Within GLLB-SC, ellisite (AsS3Tl3) is found to have a calculated E_g (direct) of 2.301 eV.
Within HISS, Pb5SSe3Te (space group No. 107) is found to have a calculated E_g (direct) of 0.910 eV.
Within HSE06+D3(BJ), PSe4Y (space group No. 2) (under 0.5 GPa pressure) is found to have a calculated E_g (direct) of 1.846 eV.
Within optB88-vdW, Hf2S6Ti (space group No. 12) is found to have a calculated E_g (direct) of 0.512 eV.
Within DFT-PBEsol, monoclinic fergusonite LuNbO4 (under biaxial strain of +1% in the (001) plane) is found to have a calculated E_g (direct) of 3.675 eV.
Within DFT-HSE06, AgO3P (space group No. 12) (lattice parameters set to AgAsO3 values) is found to have a calculated E_g (direct) of 2.229 eV.
Within DFT-r2SCAN, MgRhTiTl (space group No. 216) is found to have a calculated E_g (direct) of 1.168 eV.
h-BN (under biaxial strain of +2.4% in the (0001) plane) was studied in DFT-HSE06, where its calculated E_g (direct) equals 5.786 eV. In the lab, BN (hexagonal (layered), P63/mmc) shows a smallest direct gap of 6.42 eV (film, 300 K, photocurrent excitation spectroscopy).
F3O3Rb3W (space group No. 146) was studied in DFT-PBEsol, where its calculated E_g (direct) equals 4.559 eV.
GaGeK (space group No. 194) was studied in DFT-PBEsol, where its calculated E_g (direct) equals 0.255 eV.
Within HISS+SOC, H6KLiRbRh (space group No. 156) is found to have a calculated E_g (direct) of 5.077 eV.
As3Ba3In2P (space group No. 5) (under 2 GPa pressure) was studied in HISS, where its calculated E_g (direct) equals 1.800 eV.